Simulation summary

Crystal & Symmetry & System & Method & Result & measured \\
\hline
CaGeP2O8 & C2/m & on the lattice of CaSnP2O8 & DFT-HSE06 & theoretical smallest valence-to-conduction band gap at the same k-point 5.784 eV & - \\
Br$_2$GeY$_2$ & R$\bar{3}$m, No. 166 & - & HSE06+D3(BJ) & theoretical smallest valence-to-conduction band gap at the same k-point 1.029 eV; orientationally averaged effective hole mass (harmonic average) 0.491 m₀ & - \\
AuClCs$_2$ & P4/mmm, No. 123 & - & DFT-PBEsol & theoretical smallest valence-to-conduction band gap at the same k-point 2.687 eV & - \\
tetragonal SiS2 & I-42d & +0.5% uniaxial strain along [100] & DFT (LDA) & theoretical smallest valence-to-conduction band gap at the same k-point 3.153 eV & - \\
Cd2SnSiP4 & I-4 & +2.4% biaxial strain in the (110) plane, other dimensions held & r2SCAN+SOC & theoretical smallest valence-to-conduction band gap at the same k-point 1.256 eV & - \\
CaO$_6$SnTe & P312, No. 149 & - & HISS+SOC & theoretical smallest valence-to-conduction band gap at the same k-point 5.841 eV & - \\
CsO$_3$RbSn$_2$ & R$\bar{3}$m, No. 166 & external pressure of 1.5 GPa & DD-r2SCANH & theoretical smallest valence-to-conduction band gap at the same k-point 2.300 eV & - \\
Ag$_2$S$_3$Si & Cc, No. 9 & external pressure of 8 GPa & DFT-r2SCAN & theoretical smallest valence-to-conduction band gap at the same k-point 2.516 eV & - \\
ordered In$_{0.75}$Al$_{0.25}$As & P3m1, No. 156 & biaxial ε$_∥$ = +0.75%, (0001) plane & DFT-HSE06 & theoretical smallest valence-to-conduction band gap at the same k-point 0.789 eV; strain-induced change in total energy 1.258 meV atom⁻¹; avg. in-plane stress (+ = tension) 0.984 GPa & - \\
PbS$_2$Zn & Pmn2$_1$, No. 31 & - & vdW-DF-cx & theoretical smallest valence-to-conduction band gap at the same k-point 0.898 eV & - \\
aluminum tetraoxycarbide & Cmc2$_1$, No. 36 & uniaxially strained by +1.5% along [001] & DFT-r2SCAN & theoretical smallest valence-to-conduction band gap at the same k-point 4.422 eV & - \\
Ga4P3Sb & Amm2 & - & DFT-r2SCAN & theoretical smallest valence-to-conduction band gap at the same k-point 0.459 eV & - \\
In$_2$MgSe$_6$Zn$_2$ & P1, No. 1 & - & DFT-PBEsol & theoretical smallest valence-to-conduction band gap at the same k-point 0.893 eV & - \\
Al$_2$InN$_6$Sc$_2$Y & Cm, No. 8 & - & AM05 & theoretical smallest valence-to-conduction band gap at the same k-point 1.443 eV & - \\
Ca$_4$As$_2$BrI & R-3m & +3% [11-20]/[1-100] shear strain & HLE17 & theoretical smallest valence-to-conduction band gap at the same k-point 2.234 eV & - \\
CsCdZn3As3 & Pmm2 & - & DFT-HSE06 & theoretical smallest valence-to-conduction band gap at the same k-point 0.710 eV & - \\
B$_3$P$_2$Sb & P3m1, No. 156 & - & HISS & theoretical smallest valence-to-conduction band gap at the same k-point 2.379 eV & - \\
ordered ZnSe$_{0.75}$Te$_{0.25}$ & Pmm2, No. 25 & - & DFT-PBEsol & theoretical smallest valence-to-conduction band gap at the same k-point 0.915 eV & - \\
rhombohedral potassium niobium oxide & R3m, No. 160 & - & r2SCANh & theoretical smallest valence-to-conduction band gap at the same k-point 4.475 eV & - \\
LiSbTe$_2$ & R$\bar{3}$m, No. 166 & - & r2SCANh & theoretical smallest valence-to-conduction band gap at the same k-point 1.394 eV & - \\
Cs$_2$O$_5$SSe & P1, No. 1 & - & DFT-HSE06 & theoretical smallest valence-to-conduction band gap at the same k-point 5.184 eV & - \\
AlB$_4$N$_5$ & Imm2, No. 44 & +2% equibiaxial strain in (001), other strain components zero & HSEsol & theoretical smallest valence-to-conduction band gap at the same k-point 4.547 eV & - \\
HfS$_4$Sr$_2$ & Pbam, No. 55 & uniaxially strained by +1% along [010] & DFT-HSE06 & theoretical smallest valence-to-conduction band gap at the same k-point 2.461 eV & - \\
HfS3 & P21/m & +1.5% uniaxial strain along [010] & r2SCAN+D3(BJ) & theoretical smallest valence-to-conduction band gap at the same k-point 1.560 eV & HfS3 (monoclinic ZrSe3-type, P21/m): smallest direct gap = 2.3 eV (nanostructure, UV-vis-NIR absorption) \\
RbScTe$_2$ & R$\bar{3}$m, No. 166 & uniaxially strained by -0.5% along [1$\bar{1}$00] & DD-RSH-CAM+SOC & theoretical smallest valence-to-conduction band gap at the same k-point 2.313 eV & - \\
BaAgP & P-6m2 & -1.5% uniaxial strain along [0001] & TASK & theoretical smallest valence-to-conduction band gap at the same k-point 1.430 eV & - \\
RbCaSbI6 & P312 & +1.5% biaxial strain in the (0001) plane & DD-r2SCANH & theoretical smallest valence-to-conduction band gap at the same k-point 4.107 eV & - \\
ordered In$_{0.4}$Ga$_{0.6}$N & I$\bar{4}$m2, No. 119 & - & r2SCAN+D4 & theoretical smallest valence-to-conduction band gap at the same k-point 0.867 eV & In0.4Ga0.6N (alloy, P63mc): band gap = 2.05 eV (film, optical transmission) \\
Se$_4$SnTeZn$_4$ & R3m, No. 160 & - & N12 & theoretical smallest valence-to-conduction band gap at the same k-point 0.784 eV & - \\
Na3LiSr2O4 & Cm & -1% biaxial strain in the (100) plane & r2SCAN+D3(BJ)-ATM & theoretical smallest valence-to-conduction band gap at the same k-point 3.520 eV & - \\
defect chalcopyrite cadmium indium telluride & I$\bar{4}$, No. 82 & external pressure of 4 GPa & vdW-DF3-opt2 & theoretical smallest valence-to-conduction band gap at the same k-point 0.700 eV & CdIn2Te4 (I-4) at ambient pressure: smallest direct gap = 1.25 eV (293 K, unpolarized, optical absorption) \\
BiMg$_2$SbSr & P3m1, No. 156 & - & DFT-HSE06 & theoretical smallest valence-to-conduction band gap at the same k-point 1.580 eV & - \\